Calculated properties

## Cd2Zn3I8 (P2_1/m, No. 11)
r²SCAN+rVV10 results
shear modulus: 8 GPa
Young's modulus: 20 GPa

## Mg5O4Te (P-42_1m, No. 113)
r2SCAN results
net moment: 0.00 μB per atom

## TlTa7Mo2N10 (P-6m2, No. 187)
r²SCAN+rVV10 results
density: 13.38 g/cm³
energy above competing phases: 75 meV/atom
cohesive energy: 7.14 eV/atom
states at Fermi level: 0.08 per eV per atom

## Ni2Pd4GaSi5 (P2_1, No. 4)
r2SCAN results
calculated band gap: 0.00 eV

## YMnB2 (Pnma)
r2SCAN results
bulk modulus: 118 GPa

## Cu2ZnSiS4 (Pc, No. 7)
r2SCAN results
shear modulus: 39 GPa
Young's modulus: 101 GPa

## Lu8O11 (P1, No. 1)
r2SCAN results
density: 9.41 g/cm³
energy above competing phases: 32 meV/atom
cohesive energy: 7.16 eV/atom

## tetragonal SrMoO4
r2SCAN results
electronic permittivity by r2SCAN: 3.46

## Ni8Al2Si (Cmmm, No. 65)
r2SCAN results
remark: the magnetic order is undecided
net moment: 0.12 μB per atom

## GaAl3 (P6_3/mmc, No. 194)
r2SCAN results
net moment: 0.00 μB per atom

## (010) Ga3AlSbAs3 surface (Pmm2, No. 25)
r2SCAN results
surface energy: 0.62 J/m²

## (001) Sc4Rh3Sn surface (Amm2, No. 38)
RPBE results
adsorption energy of N by RPBE: -0.56 eV

## Sc2CoRu2Si (Cmcm, No. 63)
PBEsol results
density: 7.15 g/cm³
energy above competing phases: 46 meV/atom
states at Fermi level: 1.05 per eV per atom

## Hf7B10N2 (P-3m1, No. 164)
r2SCAN results
remark: the magnetic order is undecided
largest atomic moment: 0.07 μB
magnetisation: 0.02 T
size of the spin polarisation at Fermi level: 6 %

## Sr5LaAlHf3Ge2O18 (C2, No. 5)
r2SCAN results
volume: 12.3 Å³ per atom

## NaLiB12C2 (Imma), interstitial H
the study of a defect (r²SCAN, against HSE06's band edges) results
defect's formation energy in mid-gap, under the growth that favours it: 1.49 eV

## Se8S (C2, No. 5), start: r²SCAN
GW (G₀W₀@r²SCAN) results
calculated band gap: 1.80 eV

## KSrCaNF2 (R3m), (01-15) surface
r2SCAN results
remark: may be polar
surface energy: 0.54 J/m²

## Sn5O(AsO4)6 (R-3)
r2SCAN results
calculated least direct gap: 3.03 eV

## GaAl3Te4 (P3m1)
r²SCAN+rVV10 results
bulk modulus: 25 GPa

## Hg3Te2Se (Imm2, No. 44)
r²SCAN+rVV10 results
density: 7.91 g/cm³
energy above competing phases: 14 meV/atom
cohesive energy: 1.83 eV/atom
states at Fermi level: 0.01 per eV per atom

## CaAlGeN3 (P21)
HSE06 results
calculated least direct gap: 4.68 eV

## CrO(PO4) (P4/n, No. 85)
SCAN results
volume: 11.2 Å³ per atom

## MgTi4C2N3 (P6_3/mmc, No. 194)
r2SCAN results
volume: 10.0 Å³ per atom

## Ta2C (R-3m, No. 166)
r2SCAN results
net moment: 0.00 μB per atom

## (112) TiVAl2 surface (I4/mmm, No. 139)
r2SCAN results
work function: 4.41 eV

## Lu6PtCl10 (P-1, No. 2)
HSE06 results
calculated least direct gap: 1.59 eV
calculated band gap with spin-orbit coupling: 1.39 eV

## (110) LiMgNiSb surface (F-43m, No. 216)
r2SCAN results
remark: on (110), next to Mg and Ni
energy of H2's fragments side by side in r2SCAN: -0.46 eV

## UNi5 (F-43m, No. 216)
r2SCAN results
energy of formation: -0.21 eV per atom
measured: formation enthalpy = -237.2 kJ/mol (295 K, solution calorimetry in liquid aluminium)

## Tl2WOS3 (Pnma), (001) surface, against: water
r²SCAN+rVV10 results
semilocal ionisation energy: 5.62 eV
semilocal electron affinity: 3.05 eV

## GaZr4P2Te4 (Pmma), (100) surface
r2SCAN results
work function: 4.21 eV

## (130) La4Pt9Ga24 surface (C2/m, No. 12)
r2SCAN results
work function: 3.63 eV